| Formula | Symmetry | Case | Theory | Remark | Theoretical band gap Eg [eV] | observed |
|---|---|---|---|---|---|---|
| RbLiPtF6 | P312 | - | r2SCANh | - | 4.55 | - |
| orpiment (As2S3) | P2_1/c | - | HSE06+D3(BJ) | - | 2.76 | band gap = 2.5 eV (monoclinic) |
| In3GaAl2N6 | Pm | ordered Pm structure with 50% unlike-atom pairs | HSE | - | 1.89 | - |
| SnPtS3Te | P3m1 | uniaxial strain ∥ [11-20]: +1.6% | HSE | - | 0.00 | - |
| VCo | Pm-3m | +3% uniaxial strain along [111], other dimensions held | PBEsol+DMFT | - | 0.00 | - |
| bismuthinite (Bi2S3) | Pnma | at 4 GPa | PBEsol+D3 | - | 1.02 | Bi2S3 (Pnma) at ambient pressure: band gap = 1.3 eV (298 K) |
| tetragonal SrTiO3 | - | +1.5% biaxial strain parallel to (110), zero out-of-plane strain | r2SCAN+rVV10 | - | 2.17 | unstrained SrTiO3 (perovskite, I4/mcm): band gap = 3.22 eV (single crystal, 8 K, photoluminescence) |
| LaIrCoO6 | P312 | - | HSE | doubtful | 1.04 | - |